Relaxed structures from a DFT study of Pd on C's site in Si2CN4 (Aea2)

They can include metastable forms and reference structures, such as a clean host or a free molecule. Learned potentials proposed many of the starting structures, and made any amorphous part.

A periodic cell (C23N96PdSi48, charge -1, atomic moments summing to 0.8 μB), relaxed in r2SCAN:
168
Lattice="0 -13.9259 0 0 0 -14.5487 10.9346 -6.963 -7.2743" pbc="T T T"
N 10.577 -19.295 -21.272
N 10.259 -16.759 -21.083
Pd 10.827 -7.104 -20.952
Si 7.66 -18.106 -19.4
Si 10.367 -16.675 -19.37
Si 8.763 -9.785 -19.408
C 8.138 -7.002 -19.111
N 7.91 -5.82 -19.1
N 8.331 -8.192 -19.038
N 10.609 -15.077 -18.884
C 10.925 -13.917 -18.911
N 7.534 -10.774 -18.665
N 10.261 -10.186 -18.654
N 8.876 -17.156 -18.641
Si 8.714 -16.773 -16.973
Si 7.683 -11.126 -16.988
Si 4.94 -9.8 -16.973
Si 10.415 -9.79 -16.991
Si 5.985 -4.157 -16.972
N 8.309 -15.153 -16.704
C 8.178 -13.955 -16.739
N 8.04 -12.756 -16.709
N 5.298 -8.173 -16.698
N 10.773 -8.154 -16.745
C 5.454 -6.977 -16.736
N 5.607 -5.783 -16.712
N 7.5 -17.737 -16.217
N 10.23 -17.117 -16.217
N 6.169 -10.761 -16.232
N 3.43 -10.171 -16.226
N 8.903 -10.162 -16.232
N 4.769 -3.193 -16.217
Si 6.01 -11.124 -14.554
Si 3.266 -9.807 -14.553
Si 8.74 -9.796 -14.559
Si 7.658 -18.083 -14.542
Si 4.92 -16.761 -14.542
Si 10.393 -16.749 -14.548
Si 0.445 -10.962 -14.513
Si 2.218 -4.202 -14.541
C 2.848 -6.982 -14.35
N 2.819 -5.779 -14.362
N 5.318 -15.138 -14.289
N 10.764 -15.12 -14.295
C 5.476 -13.944 -14.318
N 5.644 -12.75 -14.289
N 2.902 -8.185 -14.283
N 8.362 -8.17 -14.299
C 8.203 -6.975 -14.315
N 8.044 -5.781 -14.272
N 0.675 -1.651 -14.276
N 6.146 -17.726 -13.791
N 8.878 -17.11 -13.8
N 7.521 -10.755 -13.801
N 2.023 -10.735 -13.809
N 4.784 -10.168 -13.804
N 10.254 -10.147 -13.806
N 0.656 -4.129 -13.798
N 3.407 -3.18 -13.79
Si 8.73 -16.746 -12.124
Si 2.172 -11.092 -12.138
Si 7.673 -11.103 -12.12
Si 4.931 -9.792 -12.131
Si 10.406 -9.784 -12.129
Si 0.562 -4.209 -12.092
Si 6 -4.149 -12.111
Si 3.274 -2.781 -12.125
N 8.365 -15.118 -11.865
C 2.768 -13.892 -11.862
C 8.205 -13.923 -11.888
N 8.046 -12.729 -11.854
N 5.316 -8.165 -11.879
N 10.778 -8.159 -11.875
C 5.477 -6.971 -11.89
C 10.933 -6.964 -11.898
N 3.019 -15.069 -11.815
N 2.552 -12.705 -11.824
N 5.642 -5.778 -11.842
N 0.303 -5.793 -11.561
N 7.516 -17.706 -11.368
N 10.243 -17.109 -11.377
N 0.682 -10.673 -11.376
N 6.154 -10.75 -11.375
N 3.414 -10.132 -11.385
N 8.892 -10.134 -11.377
N 2.061 -3.737 -11.366
N 4.787 -3.179 -11.37
Si 7.688 -18.057 -9.686
Si 4.953 -16.733 -9.699
Si 10.403 -16.736 -9.702
Si 0.522 -11.09 -9.718
Si 6 -11.091 -9.695
Si 3.257 -9.767 -9.711
Si 8.75 -9.77 -9.691
Si 2.224 -4.118 -9.7
N 10.808 -15.121 -9.471
C 0.002 -13.923 -9.513
C 5.487 -13.914 -9.457
C 10.933 -13.924 -9.506
N 0.165 -12.728 -9.483
N 8.383 -8.139 -9.452
C 2.76 -6.937 -9.468
C 8.239 -6.943 -9.46
N 5.336 -15.109 -9.435
N 5.642 -12.719 -9.417
N 2.89 -8.136 -9.447
N 2.635 -5.738 -9.426
N 8.079 -5.748 -9.429
N 2.035 -10.728 -8.956
N 7.507 -10.712 -8.951
N 4.77 -10.129 -8.954
N 6.166 -17.703 -8.944
N 8.886 -17.061 -8.943
N 10.239 -10.179 -8.95
N 0.707 -3.77 -8.947
N 3.438 -3.152 -8.944
Si 8.7 -16.657 -7.27
Si 2.198 -11.097 -7.283
Si 7.698 -11.053 -7.276
Si 10.529 -9.868 -7.258
Si 4.933 -9.77 -7.276
Si 0.546 -4.142 -7.279
Si 6.017 -4.133 -7.268
Si 3.279 -2.81 -7.269
N 8.097 -15.086 -7.083
C 8.1 -13.88 -7.072
C 0 -6.963 -7.051
N 2.891 -15.114 -6.993
C 2.731 -13.92 -7.039
N 2.569 -12.725 -7.024
N 8.078 -12.677 -7.005
N 5.29 -8.142 -7.013
C 5.461 -6.949 -7.04
N 0.17 -5.77 -7.022
N 5.623 -5.755 -7.009
N 7.536 -17.711 -6.52
N 0.686 -10.742 -6.524
N 6.17 -10.716 -6.529
N 3.422 -10.146 -6.522
N 8.932 -10.102 -6.539
N 2.061 -3.786 -6.529
N 4.792 -3.168 -6.52
Si 6.014 -11.104 -4.86
Si 2.207 -4.151 -4.852
Si 4.936 -16.745 -4.84
Si 0.531 -11.109 -4.848
Si 3.266 -9.797 -4.841
N 5.295 -15.116 -4.575
C 5.458 -13.923 -4.624
N 0.151 -12.733 -4.596
N 5.618 -12.729 -4.615
N 2.888 -8.171 -4.577
C 2.729 -6.976 -4.616
N 2.567 -5.782 -4.597
N 6.149 -17.711 -4.095
N 2.046 -10.765 -4.092
N 4.789 -10.146 -4.103
N 0.695 -3.78 -4.11
N 3.424 -3.194 -4.096
Si 2.184 -11.124 -2.404
Si 0.529 -4.146 -2.434
Si 3.248 -2.837 -2.415
N 2.885 -15.134 -2.194
C 2.699 -13.945 -2.181
N 0.124 -5.766 -2.217
N 2.532 -12.751 -2.134
N 0.685 -10.714 -1.665
N 2.047 -3.83 -1.675

A periodic cell (C11N48PdSi24, charge -1, atomic moments summing to 0.8 μB), relaxed in r2SCAN with forces of up to 0.12 eV/Å left:
84
Lattice="10.9346 0 0 5.4673 -6.963 -7.2743 5.4673 6.963 -7.2743" pbc="T T T"
C 16.406 0.003 -14.357
Pd 10.948 0.002 -13.562
C 19.073 -0.033 -11.878
C 13.736 0.055 -11.872
N 19.232 -1.229 -11.847
N 13.971 -1.126 -11.849
N 13.542 1.246 -11.811
N 18.88 1.156 -11.82
Si 7.657 -4.159 -9.712
Si 13.162 -4.106 -9.72
Si 10.406 -2.825 -9.73
Si 15.878 -2.811 -9.731
Si 11.462 2.844 -9.731
Si 16.929 2.811 -9.734
Si 8.702 4.122 -9.713
Si 14.218 4.173 -9.709
N 10.718 -1.177 -9.501
N 16.263 -1.193 -9.483
C 10.934 0.01 -9.534
C 16.408 0 -9.511
N 11.15 1.196 -9.498
N 16.552 1.193 -9.476
N 11.647 -3.752 -8.961
N 17.098 -3.742 -8.967
N 8.902 -3.212 -8.972
N 14.367 -3.134 -8.962
N 7.502 3.141 -8.962
N 12.966 3.233 -8.976
N 15.708 3.738 -8.967
N 10.22 3.767 -8.963
Si 11.493 -4.137 -7.293
Si 5.899 -4.007 -7.268
Si 8.727 -2.858 -7.299
Si 14.181 -2.732 -7.291
Si 7.689 2.741 -7.291
Si 13.142 2.869 -7.304
Si 15.971 4.011 -7.271
Si 10.377 4.145 -7.295
N 11.143 -5.772 -7.053
N 13.549 -1.165 -7.136
C 8.32 -0.032 -7.104
C 13.55 0.041 -7.113
N 8.318 1.173 -7.136
N 10.735 5.778 -7.061
N 8.345 -1.235 -7.016
N 13.528 1.245 -7.037
N 15.921 -5.326 -6.816
N 5.955 5.328 -6.824
N 7.486 -3.791 -6.554
N 15.744 -2.804 -6.551
N 14.385 3.798 -6.557
N 13.009 -3.776 -6.542
N 10.245 -3.204 -6.544
N 6.127 2.811 -6.549
N 11.623 3.209 -6.547
N 8.861 3.786 -6.543
Si 13.137 -4.173 -4.874
Si 7.647 -4.115 -4.873
Si 10.398 -2.819 -4.873
Si 11.472 2.825 -4.875
Si 14.216 4.132 -4.879
Si 8.74 4.192 -4.878
Si 4.906 -2.738 -4.838
Si 6.026 2.767 -4.835
C 10.942 0.002 -4.666
N 10.8 -1.194 -4.644
N 11.084 1.199 -4.638
C 5.467 0.017 -4.37
N 5.172 -1.149 -4.333
N 5.762 1.184 -4.309
N 11.618 -3.784 -4.132
N 6.147 -3.714 -4.12
N 3.409 -3.211 -4.114
N 8.873 -3.13 -4.126
N 12.993 3.149 -4.127
N 7.521 3.251 -4.115
N 4.782 3.744 -4.122
N 10.25 3.784 -4.128
N 2.839 -1.221 -2.183
C 2.678 -0.027 -2.195
C 8.268 0.041 -2.202
N 2.526 1.17 -2.164
N 8.093 1.233 -2.227
N 8.437 -1.153 -2.141

A periodic cell (C23N96PdSi48, charge -1, atomic moments summing to 0.8 μB), relaxed in r2SCAN:
168
Lattice="0 -13.9259 0 0 0 -14.5487 10.9346 -6.963 -7.2743" pbc="T T T"
N 10.458 -19.247 -21.344
N 10.265 -16.727 -21.084
Si 7.666 -18.103 -19.398
Si 10.37 -16.665 -19.372
Si 8.756 -9.789 -19.415
N 8.313 -8.191 -19.091
C 8.14 -6.997 -19.123
N 7.928 -5.812 -19.071
N 10.636 -15.078 -18.856
C 10.932 -13.912 -18.901
N 7.527 -10.77 -18.663
N 10.251 -10.186 -18.656
N 8.874 -17.139 -18.644
Si 8.713 -16.762 -16.975
Si 7.679 -11.118 -16.986
Si 4.937 -9.792 -16.973
Si 10.41 -9.784 -16.994
Si 5.984 -4.15 -16.975
C 10.932 -20.879 -16.791
N 10.763 -8.147 -16.754
N 8.311 -15.142 -16.703
C 8.177 -13.944 -16.735
N 8.036 -12.747 -16.702
N 5.293 -8.164 -16.697
C 5.45 -6.968 -16.734
N 5.604 -5.774 -16.708
N 7.499 -17.729 -16.221
N 10.228 -17.11 -16.221
N 6.165 -10.752 -16.229
N 3.428 -10.162 -16.225
N 8.899 -10.153 -16.231
N 4.771 -3.18 -16.22
Si 10.39 -16.741 -14.552
Si 6.004 -11.113 -14.552
Si 3.252 -9.81 -14.551
Si 8.738 -9.786 -14.558
Si 7.656 -18.074 -14.546
Si 4.918 -16.749 -14.545
Si 0.425 -10.961 -14.522
Si 2.232 -4.214 -14.546
C 2.858 -6.985 -14.357
N 2.862 -5.78 -14.387
N 5.316 -15.127 -14.288
N 10.766 -15.113 -14.298
C 5.474 -13.934 -14.317
N 5.642 -12.74 -14.287
N 2.881 -8.187 -14.272
N 8.364 -8.159 -14.299
C 8.203 -6.965 -14.317
N 8.043 -5.771 -14.275
N 0.473 -1.636 -14.074
N 6.143 -17.716 -13.797
N 8.874 -17.1 -13.804
N 2.012 -10.747 -13.811
N 7.516 -10.742 -13.799
N 4.773 -10.162 -13.803
N 10.25 -10.141 -13.802
N 0.669 -4.154 -13.808
N 3.4 -3.167 -13.795
Pd 0.002 -13.923 -13.533
Si 8.725 -16.739 -12.127
Si 2.173 -11.085 -12.136
Si 7.67 -11.093 -12.119
Si 4.927 -9.78 -12.132
Si 10.405 -9.779 -12.125
Si 0.56 -4.202 -12.096
Si 5.995 -4.141 -12.118
Si 3.272 -2.77 -12.128
N 8.363 -15.109 -11.871
C 8.205 -13.914 -11.892
N 8.049 -12.719 -11.855
N 5.328 -8.158 -11.883
N 10.784 -8.154 -11.871
C 5.481 -6.963 -11.897
N 5.638 -5.769 -11.852
N 3.031 -15.055 -11.818
C 2.795 -13.874 -11.846
N 2.598 -12.684 -11.791
N 0.293 -5.784 -11.566
N 7.509 -17.697 -11.372
N 10.237 -17.108 -11.384
N 0.679 -10.677 -11.38
N 6.147 -10.745 -11.378
N 3.405 -10.105 -11.387
N 8.888 -10.125 -11.371
N 2.055 -3.721 -11.37
N 4.783 -3.175 -11.372
Si 7.681 -18.063 -9.693
Si 4.951 -16.733 -9.7
Si 10.393 -16.739 -9.709
Si 0.521 -11.085 -9.72
Si 5.997 -11.091 -9.699
Si 3.257 -9.757 -9.709
Si 8.754 -9.774 -9.682
Si 2.217 -4.11 -9.704
N 10.76 -15.115 -9.482
C 5.486 -13.915 -9.46
N 0.166 -12.722 -9.479
C 8.241 -6.952 -9.454
C 2.76 -6.931 -9.465
N 8.049 -5.763 -9.469
N 2.618 -5.734 -9.451
N 5.333 -15.11 -9.435
N 5.642 -12.72 -9.423
N 2.911 -8.127 -9.415
N 8.419 -8.143 -9.403
N 2.033 -10.719 -8.957
N 7.505 -10.719 -8.952
N 4.769 -10.132 -8.954
N 6.163 -17.705 -8.945
N 8.885 -17.081 -8.944
N 10.245 -10.198 -8.947
N 0.704 -3.76 -8.948
N 3.435 -3.151 -8.946
Si 8.701 -16.67 -7.272
Si 2.195 -11.091 -7.285
Si 7.681 -11.074 -7.278
Si 10.508 -9.924 -7.251
Si 4.93 -9.769 -7.277
Si 0.543 -4.134 -7.279
Si 6.017 -4.134 -7.268
Si 3.279 -2.805 -7.271
N 8.07 -15.104 -7.112
C 8.075 -13.899 -7.086
C 0 -6.957 -7.055
N 2.895 -15.107 -7.001
C 2.732 -13.913 -7.046
N 2.569 -12.719 -7.032
N 8.053 -12.696 -7.006
N 5.295 -8.143 -7.014
C 5.462 -6.949 -7.04
N 0.17 -5.763 -7.027
N 5.621 -5.756 -7.008
N 7.535 -17.715 -6.518
N 0.682 -10.737 -6.529
N 6.16 -10.723 -6.529
N 3.418 -10.138 -6.525
N 8.921 -10.138 -6.54
N 2.059 -3.777 -6.531
N 4.792 -3.166 -6.521
Si 0.53 -11.103 -4.852
Si 6.007 -11.101 -4.857
Si 2.208 -4.141 -4.855
Si 4.938 -16.741 -4.842
Si 3.265 -9.786 -4.845
N 5.298 -15.113 -4.575
C 0.003 -13.923 -4.623
C 5.457 -13.919 -4.62
N 0.157 -12.728 -4.598
N 5.612 -12.724 -4.606
N 2.889 -8.159 -4.582
C 2.734 -6.965 -4.62
N 2.577 -5.77 -4.601
N 6.15 -17.708 -4.098
N 2.044 -10.752 -4.098
N 4.785 -10.138 -4.103
N 0.695 -3.778 -4.11
N 3.422 -3.181 -4.098
Si 2.181 -11.108 -2.409
Si 0.542 -4.151 -2.436
Si 3.251 -2.821 -2.417
N 2.882 -15.122 -2.178
C 2.698 -13.932 -2.182
C 0.002 -6.964 -2.233
N 0.18 -5.775 -2.207
N 2.53 -12.738 -2.148
N 0.688 -10.694 -1.671
N 2.049 -3.805 -1.671

A periodic cell (C11N48PdSi24, charge -1, atomic moments summing to 0.7 μB), relaxed in r2SCAN with forces of up to 0.29 eV/Å left:
84
Lattice="10.9346 0 0 5.4673 -6.963 -7.2743 5.4673 6.963 -7.2743" pbc="T T T"
C 16.395 -0.017 -14.339
Pd 10.08 0.012 -13.305
C 19.339 0.042 -12.089
N 19.583 -1.192 -12.016
C 13.67 0.021 -11.891
N 13.465 1.208 -11.855
N 13.892 -1.163 -11.849
N 18.673 1.041 -11.731
Si 7.682 -4.143 -9.697
Si 13.184 -4.141 -9.694
Si 10.438 -2.859 -9.725
Si 15.894 -2.807 -9.702
Si 11.458 2.819 -9.725
Si 16.914 2.818 -9.696
Si 8.707 4.106 -9.712
Si 14.191 4.14 -9.692
C 10.943 -0.018 -9.552
N 10.799 -1.216 -9.532
N 16.263 -1.177 -9.487
C 16.375 0.021 -9.475
N 11.084 1.18 -9.513
N 16.467 1.22 -9.392
N 8.936 -3.213 -8.953
N 12.967 3.161 -8.956
N 10.229 3.764 -8.954
N 11.663 -3.791 -8.945
N 17.126 -3.737 -8.95
N 14.383 -3.163 -8.943
N 7.501 3.145 -8.945
N 15.706 3.79 -8.949
Si 11.494 -4.167 -7.274
Si 5.956 -4.062 -7.254
Si 8.759 -2.84 -7.284
Si 14.183 -2.827 -7.26
Si 7.696 2.775 -7.277
Si 13.123 2.774 -7.288
Si 10.397 4.129 -7.282
Si 15.907 4.046 -7.249
N 11.039 -5.78 -7.059
C 13.515 -0.065 -7.071
C 8.313 -0.011 -7.081
N 13.441 1.136 -7.056
N 8.257 1.193 -7.075
N 13.555 -1.269 -7.028
N 8.388 -1.212 -7.028
N 10.806 5.748 -7.021
N 5.612 5.561 -6.85
N 16.067 -5.418 -6.841
N 13.022 -3.893 -6.518
N 7.528 -3.777 -6.538
N 10.278 -3.186 -6.528
N 15.746 -2.913 -6.541
N 6.155 2.959 -6.535
N 11.614 3.157 -6.532
N 14.37 3.668 -6.528
N 8.877 3.804 -6.531
Si 7.651 -4.126 -4.864
Si 14.256 4.097 -4.872
Si 8.744 4.17 -4.855
Si 13.11 -4.259 -4.832
Si 4.892 -2.797 -4.834
Si 10.404 -2.817 -4.849
Si 6.063 2.73 -4.838
Si 11.48 2.829 -4.846
N 10.733 -1.177 -4.598
C 10.946 0.009 -4.604
N 11.158 1.195 -4.555
C 5.467 -0.04 -4.453
N 5.846 1.102 -4.459
N 5.089 -1.181 -4.366
N 11.613 -3.775 -4.094
N 6.156 -3.719 -4.105
N 3.415 -3.301 -4.096
N 8.887 -3.174 -4.102
N 7.547 3.198 -4.093
N 12.985 3.222 -4.095
N 4.808 3.655 -4.103
N 10.257 3.787 -4.106
N 2.838 -1.226 -2.226
C 2.697 -0.027 -2.238
C 8.224 -0.001 -2.191
N 2.565 1.173 -2.216
N 8.107 1.198 -2.191
N 8.32 -1.203 -2.146

A periodic cell (C23N96PdSi48, charge -1, atomic moments summing to 0.7 μB), relaxed in r2SCAN:
168
Lattice="0 -13.9259 0 0 0 -14.5487 10.9346 -6.963 -7.2743" pbc="T T T"
N 10.574 -19.329 -21.368
N 10.268 -16.828 -21.095
Pd 10.066 -6.957 -20.591
Si 7.639 -18.185 -19.387
Si 10.358 -16.719 -19.387
Si 8.785 -9.819 -19.436
C 8.396 -6.922 -19.361
N 8.625 -8.155 -19.263
C 10.932 -13.96 -19.012
N 7.744 -5.914 -19.011
N 10.563 -15.104 -18.918
N 7.516 -10.706 -18.657
N 10.263 -10.265 -18.651
N 8.878 -17.225 -18.649
Si 8.71 -16.791 -16.992
Si 7.688 -11.118 -16.996
Si 4.956 -9.781 -16.988
Si 10.426 -9.817 -17.002
Si 5.974 -4.153 -16.969
N 8.306 -15.159 -16.76
C 8.183 -13.959 -16.793
N 8.055 -12.757 -16.772
N 10.796 -8.178 -16.792
N 5.36 -8.161 -16.739
C 5.459 -6.958 -16.735
N 5.547 -5.758 -16.659
N 7.495 -17.739 -16.22
N 10.228 -17.129 -16.229
N 6.174 -10.756 -16.237
N 8.915 -10.167 -16.232
N 3.444 -10.13 -16.24
N 4.78 -3.152 -16.222
Si 10.392 -16.755 -14.561
Si 6.016 -11.109 -14.56
Si 3.277 -9.782 -14.565
Si 8.755 -9.792 -14.562
Si 2.237 -4.162 -14.557
Si 7.659 -18.082 -14.547
Si 4.936 -16.739 -14.545
Si 0.469 -11.019 -14.531
N 5.341 -15.123 -14.266
N 10.761 -15.124 -14.312
C 5.494 -13.929 -14.309
N 5.658 -12.735 -14.289
N 2.935 -8.154 -14.289
N 8.384 -8.164 -14.312
C 2.836 -6.955 -14.345
C 8.212 -6.971 -14.322
N 2.76 -5.753 -14.342
N 8.043 -5.779 -14.27
N 0.144 -1.383 -14.154
N 6.147 -17.722 -13.798
N 8.88 -17.109 -13.804
N 2.043 -10.721 -13.828
N 7.531 -10.748 -13.808
N 4.793 -10.149 -13.815
N 10.265 -10.145 -13.802
N 0.699 -3.977 -13.811
N 3.418 -3.15 -13.797
Si 2.174 -11.094 -12.161
Si 8.728 -16.748 -12.128
Si 7.68 -11.1 -12.128
Si 4.932 -9.79 -12.139
Si 10.412 -9.781 -12.124
Si 0.586 -4.222 -12.118
Si 5.999 -4.148 -12.12
Si 3.279 -2.789 -12.123
N 8.35 -15.119 -11.877
C 2.731 -13.906 -11.891
C 8.2 -13.924 -11.899
N 2.529 -12.719 -11.874
N 8.049 -12.728 -11.864
N 5.306 -8.163 -11.871
N 10.776 -8.152 -11.869
C 5.465 -6.968 -11.892
N 5.626 -5.774 -11.852
N 2.957 -15.089 -11.827
N 0.37 -5.852 -11.746
N 7.516 -17.716 -11.377
N 10.243 -17.099 -11.382
N 0.692 -10.68 -11.382
N 6.159 -10.746 -11.39
N 3.419 -10.152 -11.393
N 8.897 -10.137 -11.375
N 2.074 -3.761 -11.368
N 4.793 -3.172 -11.372
Si 7.682 -18.083 -9.699
Si 4.957 -16.744 -9.697
Si 10.394 -16.737 -9.7
Si 0.523 -11.106 -9.728
Si 5.995 -11.104 -9.715
Si 3.256 -9.788 -9.719
Si 8.744 -9.791 -9.687
Si 2.233 -4.139 -9.699
N 10.726 -15.1 -9.469
C 5.466 -13.923 -9.474
C 10.925 -13.914 -9.488
N 0.158 -12.746 -9.506
N 5.599 -12.725 -9.457
N 2.877 -8.161 -9.456
C 2.752 -6.961 -9.476
C 8.204 -6.979 -9.463
N 8.039 -5.786 -9.473
C 0.009 -0.018 -9.544
N 5.329 -15.119 -9.432
N 8.346 -8.176 -9.412
N 2.632 -5.762 -9.435
N 2.036 -10.752 -8.961
N 7.51 -10.766 -8.966
N 10.252 -10.168 -8.95
N 4.774 -10.137 -8.965
N 6.168 -17.715 -8.947
N 8.886 -17.108 -8.95
N 0.717 -3.791 -8.947
N 3.443 -3.17 -8.945
Si 8.705 -16.75 -7.267
Si 2.194 -11.106 -7.284
Si 7.658 -11.147 -7.294
Si 10.446 -9.864 -7.25
Si 4.93 -9.784 -7.286
Si 6.01 -4.158 -7.272
Si 0.554 -4.147 -7.274
Si 3.288 -2.818 -7.27
N 8.087 -15.188 -7.054
C 8.038 -13.985 -7.078
C 0.003 -6.968 -7.056
C 5.434 -6.965 -7.051
N 2.898 -15.12 -7.005
C 2.733 -13.927 -7.042
N 7.958 -12.783 -7.046
N 2.565 -12.733 -7.018
N 5.299 -8.162 -7.005
N 0.177 -5.775 -7.016
N 5.553 -5.767 -7.041
N 7.538 -17.802 -6.519
N 6.149 -10.75 -6.543
N 0.681 -10.748 -6.53
N 8.905 -10.253 -6.541
N 3.414 -10.142 -6.535
N 2.068 -3.789 -6.525
N 4.805 -3.163 -6.522
Si 6.01 -11.091 -4.863
Si 3.265 -9.783 -4.856
Si 4.949 -16.732 -4.843
Si 0.531 -11.101 -4.85
Si 2.218 -4.136 -4.845
N 5.306 -15.102 -4.58
C 0.001 -13.921 -4.618
C 5.482 -13.911 -4.611
N 0.161 -12.727 -4.591
N 5.656 -12.718 -4.58
N 2.894 -8.154 -4.596
C 2.743 -6.958 -4.617
N 2.589 -5.763 -4.579
N 6.143 -17.709 -4.09
N 2.048 -10.746 -4.105
N 4.784 -10.137 -4.115
N 0.701 -3.779 -4.106
N 3.425 -3.158 -4.102
Si 2.197 -11.084 -2.416
Si 0.547 -4.138 -2.428
Si 3.265 -2.792 -2.424
N 2.894 -15.095 -2.179
C 2.72 -13.903 -2.18
N 0.185 -5.763 -2.178
N 2.564 -12.709 -2.139
N 0.704 -10.683 -1.677
N 2.059 -3.776 -1.68

A periodic cell (C11N48PdSi24, charge +1, atomic moments summing to 2.2 μB), relaxed in r2SCAN with forces of up to 0.24 eV/Å left:
84
Lattice="10.9346 0 0 5.4673 -6.963 -7.2743 5.4673 6.963 -7.2743" pbc="T T T"
C 16.39 -0.002 -14.313
Pd 20.938 0.023 -13.442
N 19.611 -1.123 -12.124
N 13.815 -1.194 -11.868
C 13.681 0.001 -11.896
C 19.121 -0.007 -11.92
N 13.55 1.2 -11.854
N 18.821 1.148 -11.807
Si 13.166 -4.156 -9.704
Si 7.692 -4.12 -9.72
Si 10.439 -2.847 -9.722
Si 15.867 -2.779 -9.72
Si 11.456 2.798 -9.71
Si 16.933 2.849 -9.704
Si 8.729 4.148 -9.71
Si 14.185 4.151 -9.691
N 10.823 -1.217 -9.522
C 10.945 -0.018 -9.5
C 16.385 0.036 -9.481
N 16.535 1.23 -9.46
N 16.246 -1.161 -9.448
N 11.052 1.181 -9.433
N 11.645 -3.809 -8.954
N 17.113 -3.729 -8.975
N 8.922 -3.178 -8.965
N 14.367 -3.163 -8.956
N 12.978 3.145 -8.972
N 7.516 3.181 -8.957
N 10.247 3.792 -8.967
N 15.716 3.809 -8.958
Si 11.467 -4.161 -7.279
Si 6.045 -4.029 -7.308
Si 8.764 -2.815 -7.292
Si 14.19 -2.831 -7.281
Si 7.7 2.788 -7.291
Si 13.119 2.777 -7.301
Si 15.885 4.038 -7.269
Si 10.407 4.145 -7.289
N 5.54 -5.7 -7.087
C 8.258 -0.012 -7.072
N 8.176 1.188 -7.076
N 11.056 -5.767 -6.987
N 8.341 -1.214 -7.011
N 13.785 -1.235 -6.953
C 13.624 -0.042 -7.027
N 13.455 1.149 -7.032
N 10.799 5.764 -7.016
N 5.655 5.587 -6.839
N 13.005 -3.855 -6.532
N 7.543 -3.793 -6.531
N 10.272 -3.155 -6.534
N 15.719 -3.172 -6.529
N 6.156 3.028 -6.544
N 11.623 3.17 -6.541
N 14.359 3.711 -6.537
N 8.885 3.799 -6.55
Si 10.387 -2.768 -4.858
Si 11.461 2.853 -4.86
Si 14.25 4.087 -4.878
Si 8.727 4.152 -4.876
Si 7.686 -4.149 -4.843
Si 13.09 -4.111 -4.843
Si 4.937 -2.845 -4.84
Si 6.045 2.746 -4.848
N 5.295 -1.235 -4.551
N 10.739 -1.143 -4.597
C 5.497 -0.049 -4.564
C 10.953 0.042 -4.598
N 5.702 1.135 -4.507
N 11.175 1.226 -4.535
N 6.148 -3.832 -4.121
N 11.602 -3.738 -4.103
N 3.425 -3.238 -4.107
N 8.877 -3.141 -4.103
N 7.54 3.165 -4.104
N 12.966 3.284 -4.103
N 4.809 3.721 -4.122
N 10.244 3.817 -4.115
C 2.724 0.01 -2.255
N 2.882 -1.184 -2.229
C 8.221 -0.004 -2.16
N 2.568 1.208 -2.24
N 8.117 1.197 -2.155
N 8.328 -1.203 -2.084

A periodic cell (C11N48PdSi24, charge +1, atomic moments summing to 2.3 μB), relaxed in r2SCAN with forces of up to 0.33 eV/Å left:
84
Lattice="10.9346 0 0 5.4673 -6.963 -7.2743 5.4673 6.963 -7.2743" pbc="T T T"
C 16.382 0.014 -14.338
Pd 10.28 -0.043 -13.3
N 19.648 -1.127 -12.192
C 19.125 -0.024 -11.975
C 13.666 0.061 -11.908
N 13.495 1.253 -11.948
N 13.827 -1.133 -11.809
N 18.759 1.1 -11.795
Si 11.418 2.851 -9.761
Si 13.131 -4.186 -9.733
Si 7.697 -4.121 -9.721
Si 15.861 -2.861 -9.706
Si 10.43 -2.816 -9.742
Si 16.934 2.754 -9.743
Si 14.166 4.11 -9.724
Si 8.698 4.153 -9.737
N 10.844 -1.188 -9.56
C 10.918 0.017 -9.591
N 10.979 1.223 -9.597
C 16.442 -0.069 -9.463
N 16.669 1.112 -9.495
N 16.239 -1.253 -9.371
N 11.625 -3.794 -8.977
N 17.092 -3.844 -8.97
N 14.356 -3.252 -8.969
N 8.907 -3.126 -8.987
N 7.486 3.193 -8.979
N 12.926 3.157 -8.988
N 15.651 3.61 -8.995
N 10.214 3.813 -8.977
Si 11.442 -4.155 -7.303
Si 6.044 -4.014 -7.27
Si 14.153 -2.86 -7.312
Si 8.792 -2.727 -7.318
Si 13.054 2.742 -7.327
Si 7.7 2.873 -7.302
Si 15.815 3.927 -7.342
Si 10.393 4.178 -7.301
N 16.141 5.629 -7.237
N 8.465 -1.095 -7.082
C 13.507 -0.089 -7.105
C 8.307 0.096 -7.066
N 13.366 1.106 -7.109
N 10.951 -5.745 -7.021
N 13.623 -1.287 -7.046
N 8.163 1.289 -6.991
N 10.887 5.771 -7.035
N 12.997 -3.916 -6.56
N 7.55 -3.643 -6.551
N 10.289 -3.11 -6.551
N 15.703 -3.064 -6.579
N 11.575 3.158 -6.554
N 8.858 3.907 -6.552
N 5.64 -5.487 -6.483
N 6.162 3.136 -6.547
N 14.332 3.618 -6.547
Si 13.082 -4.168 -4.873
Si 7.656 -4.073 -4.888
Si 4.882 -2.791 -4.877
Si 10.402 -2.773 -4.864
Si 6.037 2.789 -4.865
Si 11.446 2.847 -4.868
Si 14.231 4.079 -4.9
Si 8.724 4.21 -4.859
N 10.784 -1.161 -4.554
C 5.41 0.002 -4.608
C 10.973 0.029 -4.577
N 5.724 1.162 -4.612
N 5.085 -1.156 -4.544
N 11.176 1.218 -4.532
N 11.591 -3.792 -4.13
N 6.149 -3.685 -4.138
N 3.401 -3.274 -4.125
N 8.876 -3.124 -4.134
N 7.527 3.204 -4.122
N 12.942 3.304 -4.104
N 4.792 3.729 -4.134
N 10.233 3.809 -4.117
N 2.812 -1.185 -2.266
C 2.742 0.019 -2.292
N 2.685 1.226 -2.278
C 8.22 -0.047 -2.186
N 7.999 1.135 -2.249
N 8.444 -1.229 -2.054
